Mn6Ni16Si7 (space group Fm-3m) / r2SCAN meta-GGA / volume 11.6 A^3/atom; vs experimental value: volume = 11.96 Å³/atom (diffraction)
monoclinic Ac<sub>2</sub>ScGaO<sub>6</sub> (space group P2<sub>1</sub>/c) / HSE06 hybrid DFT / calculated smallest direct gap 5.84 eV
Pb17PdTi6O36 (space group Cm) / HSE06 hybrid DFT / calculated E<sub>gap</sub> with SO coupling 1.42 eV
tetragonal Zn<sub>5</sub>In<sub>4</sub>Ga<sub>4</sub>S<sub>17</sub> (space group I-4) / r²SCAN+rVV10 / modulus of elasticity in shear 26 GPa / Young's modulus E 66 GPa
orthorhombic PdAs<sub>2</sub> (space group Pnnm) / r²SCAN+rVV10 / volume 18.6 A^3/atom; vs experimental value: PdAs2 (Pa-3): volume = 17.81 Å³/atom (diffraction)
tetragonal LaBiOSe<sub>2</sub> (space group P4/nmm), interstitial H / a hydrogen-like model (on r²SCAN+rVV10's band mass) (remark: a hydrogen-like estimate) / deepest defect transition level, from the nearer of the VBM and CBM 0.00 eV / defect donor level below the conduction band edge 0.00 eV
body-centered cubic Pt / r2SCAN meta-GGA / volume 15.5 A^3/atom; vs experimental value: Pt (Fm-3m): volume = 15.09 Å³/atom (diffraction)
monoclinic Rb<sub>2</sub>Ga<sub>2</sub>O(BO<sub>3</sub>)<sub>2</sub> (space group P2<sub>1</sub>/c) / r2SCAN meta-GGA / volume 15.2 A^3/atom; vs experimental value: volume = 15.22 Å³/atom (297 K, diffraction)